{"formula": "WTiHf2Si4", "sg": "Pmmm", "case": "pressurized to 12 GPa", "xc": "DFT (PBE)", "volume [Å³/atom]": 14.9}
{"formula": "TaTiSi2", "sg": "P-6m2", "case": "-1.2% [001] uniaxial strain", "xc": "DFT (PBEsol)", "volume [Å³/atom]": 15.1}
{"formula": "ordered Mg0.25Zn0.75O", "sg": "Pmm2", "case": "-1.6% [100] uniaxial strain", "xc": "DFT (PBEsol)", "volume [Å³/atom]": 11.8}
{"formula": "L10 ZnPt", "xc": "DFT (PBEsol)", "volume [Å³/atom]": 14.0, "lab value": "volume = 14.40 Å³/atom (diffraction)"}
{"formula": "AlGaPbTe4", "sg": "I222", "xc": "MACE-MPA-0 (machine-learned potential)", "volume [Å³/atom]": 33.0}
{"formula": "ZrTiSe4", "sg": "Cmmm", "xc": "WC", "volume [Å³/atom]": 24.0, "lab value": "ZrTiSe4 (P2/m): volume = 23.13 Å³/atom (diffraction)"}
{"formula": "spinel Al2CdSe4", "xc": "DFT (PBE)", "volume [Å³/atom]": 23.6, "lab value": "Al2CdSe4 (I-4): volume = 25.20 Å³/atom (diffraction)"}
{"formula": "WNbSe4", "sg": "C2/m", "xc": "PBE+D3(BJ)", "volume [Å³/atom]": 20.4}
{"formula": "L12 Ni3Mn", "sg": "Pm-3m", "case": "(111) in-plane biaxial strain of +0.5%", "xc": "DFT (PBEsol)", "volume [Å³/atom]": 10.8, "lab value": "unstrained Ni3Mn (Pm-3m): volume = 11.60 Å³/atom (diffraction)"}
{"formula": "CdMoTa2", "sg": "Fm-3m", "xc": "DFT (PBE)", "volume [Å³/atom]": 17.9}
{"formula": "ReNbS4", "sg": "P-6m2", "xc": "PBE+D3(BJ)", "volume [Å³/atom]": 17.7}
{"formula": "MoTi", "sg": "C2/m", "case": "+2.25% [001] uniaxial strain", "xc": "EAM (force field)", "volume [Å³/atom]": 16.6}
{"formula": "Fe2BiLaO6", "sg": "P4/mmm", "xc": "DFT (PBEsol)", "volume [Å³/atom]": 11.0}
{"formula": "hexagonal La2O3", "case": "pressurized to 6 GPa", "xc": "vdW-DF-C09", "volume [Å³/atom]": 15.3, "lab value": "La2O3 (Ia-3) at ambient pressure: volume = 18.62 Å³/atom (diffraction)"}
{"formula": "In2PSb", "sg": "R3m", "case": "+0.75% uniaxial strain along [0001]", "xc": "vdW-DF-cx", "volume [Å³/atom]": 30.7}
{"formula": "ordered Ge0.9375Si0.0625", "sg": "P3m1", "xc": "PET-OMAD-S (machine-learned potential)", "volume [Å³/atom]": 22.6}
{"formula": "Mo4SSe7", "sg": "Cm", "case": "at 1 GPa", "xc": "r2SCAN+rVV10", "volume [Å³/atom]": 19.9}
{"formula": "ordered Mg0.75Zn0.25O", "sg": "Cmmm", "xc": "PET-OMat-S+D3(BJ) (machine-learned potential)", "volume [Å³/atom]": 9.5}
{"formula": "Mo3Nb2", "sg": "C2/m", "xc": "DFT (PBEsol)", "volume [Å³/atom]": 16.1}
{"formula": "Ti2ZrBa3O9", "sg": "Pmm2", "case": "pressurized to 1.5 GPa", "xc": "rigid-ion Morse (force field)", "remark": "doubtful", "volume [Å³/atom]": 13.4}
{"formula": "ordered Zr0.5Hf0.5N", "sg": "P4/mmm", "xc": "DFT (PBE)", "volume [Å³/atom]": 11.9}
{"formula": "Na2Si2O5", "sg": "Ccc2", "xc": "r2SCAN meta-GGA", "volume [Å³/atom]": 13.7, "lab value": "Na2Si2O5 (P21/c): volume = 13.09 Å³/atom (diffraction)"}
{"formula": "B1 LiH", "case": "(001) in-plane biaxial strain of +2%", "xc": "rev-vdW-DF2", "volume [Å³/atom]": 8.3, "lab value": "unstrained LiH (Fm-3m): volume = 8.45 Å³/atom (diffraction)"}
{"formula": "Ni2BaAs2", "sg": "C2/m", "case": "(001) in-plane biaxial strain of -1%", "xc": "DFT (PBE)", "volume [Å³/atom]": 20.3}